r2SCAN meta-GGA predicts that Pd4Cu5 [Immm, #71] has a bulk modulus B_0 of 173 GPa.
r²SCAN+rVV10 predicts that monoclinic CrBr3 has a crystal density of 4.55 g cm⁻³, a formation energy with respect to competing phases of -249 meV atom⁻¹ and a cohesion energy of 3.12 eV per atom. Measurements on CrBr3 (R-3) find a cohesive energy of 2.94 eV per atom (heats of formation). Measurements on CrBr3 (hexagonal, R-3) find a density of 4.68 g/cm³ (298 K).
DFT-LDA gives Ti4AlC3 [P6_3/mmc, #194] a formation enthalpy of -0.87 eV per atom.
HSE06 hybrid DFT gives Li5GaGe2O8 [P21] a calculated energy gap of 4.37 eV.
derived from HSE06, and from the study of self-trapping (r²SCAN, with the carrier's self-interaction removed), with any spin-orbit correction gives LiScSiO4 [Pnma, #62] a calculated separation of the self-trapped hole level from the CBM (any SOC correction included in the gap) of 4.54 eV.
GGA-PBEsol predicts that the Sc3Si5(20-21) surface [P-62m, #189] has a work function Φ of 4.06 eV.
HSE06 hybrid DFT predicts that Ti3SnO8 [Cmmm] has a calculated smallest direct band-gap energy E_g,dir of 3.36 eV and a calculated band gap with SOC of 3.36 eV.
r2SCAN meta-GGA gives CoSi4 [I4/mmm, #139] a bulk modulus B_0 of 155 GPa.
r²SCAN+rVV10 predicts that Sc12Ni6Te [Im-3] has a shear modulus μ of 33 GPa and a Young's modulus E of 87 GPa.
r²SCAN+U predicts that Na2MnSnO4 [P2/c, #13] has a volume per atom of 11.9 Å3/atom.
G0W0 with spin-orbit coupling predicts that KGe3As3 [Pnma] has a calculated energy gap of 1.74 eV.
r2SCAN meta-GGA predicts that a neutral V_Zn center in wurtzite-derived Zn2PN3 has a change in net magnetic moment per vacancy of 2 Bohr magnetons.
r2SCAN meta-GGA predicts that the MgHf2N3(102) surface [Pnma, #62] has a specific surface energy of 1.66 J m-2.
r2SCAN meta-GGA predicts that rocksalt ZrO (spin-restricted) has a volume per atom of 12.0 Å3/atom. As measured, ZrO (Fm-3m) has a volume of 12.33 Å³/atom (diffraction).
r²SCAN+rVV10 gives Zr2Al3 [Fdd2, #43] a net spin moment of 0.00 μB/atom.
r²SCAN+rVV10 gives LiAlSe2 [Pna2_1, #33] a net spin moment of 0.00 μB/atom.